First-principles data

## tetragonal Fe2B (space group I4/mcm), P = 16 GPa
HSE03 results
density of electronic states g(E) within roughly 0.2 eV on either side of the Fermi level: 0.259 states/eV per atom
electron spin polarization in an energy window around E_F: -15.45 %
highest spin magnetic moment among all atomic sites: 2.733 Bohr magnetons
lab value: Fe2B (tetragonal CuAl2-type, I4/mcm) at ambient pressure: ordered moment 1.9 μB (for Fe)